Calculated properties

According to PBE+D3(BJ), the (110) surface of 3C-SiC (F-43m) (7.7 Å film, hydrogen-capped) has an ionization potential (IP) of 5.1 eV.
At the GGA-PBEsol level, the (001) surface of monoclinic HfO2 (P21/c) (10.3 Å film) shows an ionization potential (IP) of 7.1 eV.
At the GGA-PBE level, a (010) slab of Zn3MgO4 (Amm2) (11.9 Å slab) shows an ionization potential (IP) of 5.9 eV.
At the DFT-LDA level, a 2D slab of WSSe (Cm) (2-layer) (remark: doubtful) shows an ionization potential (IP) of 5.3 eV.
At the HSE06@PBE level, a 2D slab of GaInSe2 (Pm) (2-layer) (remark: doubtful) shows an ionization potential (IP) of 6.1 eV.
In experiments on the (10-10) surface of ZnO (P63mc), the ionisation energy is 7.82 eV ((10-10) face). According to PW91, a (10-10) slab of zincite (ZnO) (5.6 Å slab) has an ionization potential (IP) of 6.0 eV.
At the DFT-LDA level, a 2D slab of Pt2HfSSe5 (Cm) (2-layer) (remark: doubtful: the cells may differ in a second way, such as a distortion that only some of them made, so their differences needn't come from the stated change) shows an ionization potential (IP) of 5.5 eV.
In experiments on the (110) surface of AlSb (F-43m), the ionisation energy is 5.22 eV ((110) face). According to GGA-PBE, a (110) slab of zinc-blende AlSb (8.8 Å slab) has an ionization potential (IP) of 4.9 eV.
At the DFT-LDA level, a sheet of MoSeTe (P-3m1) (4 layers) shows an ionization potential (IP) of 4.3 eV.
At the GGA-PBEsol level, a (100) slab of Zn2HgSe3 (Imm2) (6.1 Å slab) shows an ionization potential (IP) of 5.6 eV.
At the HSE06@PBE level, a sheet of HfZrS3Se (Cm) (2 layers) shows an ionization potential (IP) of 6.5 eV.
At the GGA-PBEsol level, the (10-10) surface of hexagonal-diamond Ge (P63/mmc) (6.9 Å film, hydrogen-capped) shows an ionization potential (IP) of 4.4 eV.
At the HSEsol level, a (11-20) slab of Pb2SeTe (R-3m) (4.5 Å slab) shows an ionization potential (IP) of 5.3 eV.
According to GGA-PBE, a (100) slab of Hg4MgTe5 (I-4m2) (9.2 Å slab) has an ionization potential (IP) of 5.1 eV.
At the r²SCAN level, a 2D slab of BP (P6_3/mmc) (layer count 1) shows an ionization potential (IP) of 5.3 eV.
At the r2SCANh level, a (010) slab of HfSiO4 (Cmmm) (9.8 Å slab) shows an ionization potential (IP) of 7.7 eV.
At the rSCAN level, a (001) slab of BC8 C (hydrogen-terminated film, 4.5 Å thick) shows an ionization potential (IP) of 4.1 eV.
According to HSE, a (11-20) slab of InCuTe2 (P3m1) (6.6 Å slab) has an ionization potential (IP) of 5.3 eV.
As measured, the (110) surface of GaP (F-43m) has an ionisation energy of 6.01 eV ((110) face). According to PBE+SOC, a (110) slab of zinc-blende GaP (3.8 Å slab) has an ionization potential (IP) of 5.6 eV.
As measured, GaSe (phase not stated) has an ionisation energy of 5.4 eV. According to PBE+D4, a 2D slab of 4H-GaSe (2-layer) has an ionization potential (IP) of 5.5 eV.
At the GGA-PBEsol level, the (110) surface of zircon-type LuPO4 (I41/amd) (4.8 Å film) shows an ionization potential (IP) of 7.5 eV.
At the DFT-LDA level, a neutral Se vacancy in a sheet of Al2SeS (36-atom cell) (remark: doubtful) shows an ionization potential (IP) of 5.9 eV.
According to HSE, a sheet of GeBi2Te4 (under +1% of biaxial strain in its plane) has an ionization potential (IP) of 5.5 eV.
At the PBE+D3 level, a (11-20) slab of alpha-AlH3 (6.7 Å slab) shows an ionization potential (IP) of 6.5 eV.